DFT results

W17InAs2 (P4/mmm) by r2SCAN -> volume 16.6 Å³ per atom
Fe3BO6 (Pnma) by r2SCAN+U -> density 4.74 g/cm³, energy above competing phases 3 meV/atom
Sc2AuGa (Fm-3m) by r2SCAN -> volume 19.2 Å³ per atom
ordered MgIn0.75Al1.25S4 (P-1) by r2SCAN+rVV10 -> density 3.17 g/cm³, energy above competing phases 3 meV/atom, cohesive energy 4.24 eV/atom
ZnGeF6 (R-3) by HSE06 -> calculated least direct gap 7.31 eV, calculated band gap with spin-orbit coupling 7.27 eV
1T-Ta2CS2 by r2SCAN+rVV10 -> volume 16.0 Å³ per atom
ordered Ga1.5Al0.5O3 (Pna21) by r2SCAN+rVV10, averaged at 300 K -> mean hole mass 4.79 mₑ
Mn2O(AsO4) (Pnnm) by r2SCAN+U -> shear modulus 37 GPa, Young's modulus 97 GPa
MnTi3O8 (P2/m) by r2SCAN+U -> density 4.45 g/cm³, energy above competing phases 11 meV/atom
Ga2GeSe2 (P3m1) by r2SCAN+rVV10 -> volume 24.3 Å³ per atom
HfVO3 (R-3) by r2SCAN+U -> density 7.78 g/cm³, energy above competing phases 61 meV/atom
Mn3ZnB4 (Pmmm) by r2SCAN -> bulk modulus 157 GPa
Tb6ThSe8 (Fm-3m) by r2SCAN -> bulk modulus 75 GPa
SrSc7In8Te16 (C2/m) by r2SCAN -> volume 31.3 Å³ per atom
CuInTe2 (I-42d) by HSE06 -> calculated band gap 0.97 eV; vs measured: band gap 0.95 eV
Fe9Te8 (P4mm) by r2SCAN -> formation energy -0.11 eV per atom